Task: estimate the LDA result for Al₄CuPtBa₂ (space group Amm2).
Answer: V/N 22.7 A^3/atom

Q: What does mBEEF give for AlCu₂Hf₂SiAs₂ (space group P-4m2)?
A: The V/N is 15.6 A^3/atom.

Q: What does r2SCAN+D3(BJ) give for In₆S₂Se₂Te₅ (space group C2/m)?
A: The V/N is 28.5 A^3/atom.

Q: What does PBEsol give for In₂NP (space group P3m1) (P3m1 atomic arrangement with 38% mixed pairs)?
A: The V/N is 20.0 A^3/atom.

Q: What does r2SCAN give for L12 SnPt₃ (space group Pm-3m)?
A: The V/N is 16.4 A^3/atom.
Experimentally, it has a volume of 16.00 Å³/atom (diffraction).

Task: estimate the HSE06 result for CdHg3Te4 (space group I-42m).
Answer: V/N 35.3 A^3/atom

Task: estimate the MS1 result for WP (space group I4₁md).
Answer: V/N 14.4 A^3/atom
In experiments on WP (Pnma), the volume is 14.39 Å³/atom (diffraction).

Task: estimate the HISS result for GaFe₃Mn₂S₈ (space group R-3m) (remark: doubtful).
Answer: V/N 17.6 A^3/atom

Q: What does r2SCAN give for LaCo12 (space group I4/mmm)?
A: The V/N is 12.5 A^3/atom.

Task: estimate the PBEsol result for ZrVSi2O7 (space group C2) (spins ferromagnetic).
Answer: V/N 11.6 A^3/atom

Task: estimate the r2SCAN result for AlCdAuTe₃ (space group Cm).
Answer: V/N 31.8 A^3/atom

Q: What does PBEsol give for CrTa₃Zr₂ (space group R-3m)?
A: The V/N is 18.4 A^3/atom.

Task: estimate the rev-vdW-DF2 result for Ti₂Hf₃Se₉Te (space group P3m1) (-3% uniaxial deformation along [11-20]).
Answer: V/N 23.6 A^3/atom

Q: What does PBEsol give for Zr₂HfCu₂S₈ (space group C2/m)?
A: The V/N is 19.4 A^3/atom.

Q: What does rSCAN give for full-Heusler SnCo₂Mn?
A: The V/N is 13.1 A^3/atom.
As measured, it has a volume of 13.57 Å³/atom (diffraction).

Q: What does PBEsol give for Fe4Ni3Pt2 (space group Imm2)?
A: The V/N is 12.0 A^3/atom.

Task: estimate the MACE-MPA-0 (machine-learned potential) result for CdBeGe₂As₄ (space group I-4).
Answer: V/N 23.3 A^3/atom

Task: estimate the r2SCAN result for Pu₂O₂S (space group P-3m1).
Answer: V/N 17.7 A^3/atom
In experiments on it, the volume is 18.13 Å³/atom (diffraction).

Q: What does PET-OMat-S (machine-learned potential) give for AuSi4As2 (space group C2/m)?
A: The V/N is 19.7 A^3/atom.

Task: estimate the HSE06+D3 result for C₃₄H₁₆ (space group P2₁/c) (under biaxial strain of -1.5% in the (001) plane).
Answer: V/N 9.2 A^3/atom
Measurements on unstrained C34H16 (P21/c) find a volume of 9.23 Å³/atom (100 K, diffraction).

Task: estimate the SevenNet-0 (machine-learned potential) result for CuTcF₆ (space group R-3) (under biaxial strain of -0.75% in the (0001) plane).
Answer: V/N 14.1 A^3/atom

Q: What does TM give for In₂Sc₆N (space group Fm-3m)?
A: The V/N is 20.0 A^3/atom.

Q: What does HSE06 give for BiSr₂I (space group R-3m)?
A: The V/N is 41.5 A^3/atom.

Q: What does r2SCAN give for InPtLi₂ (space group F-43m)?
A: The V/N is 15.9 A^3/atom.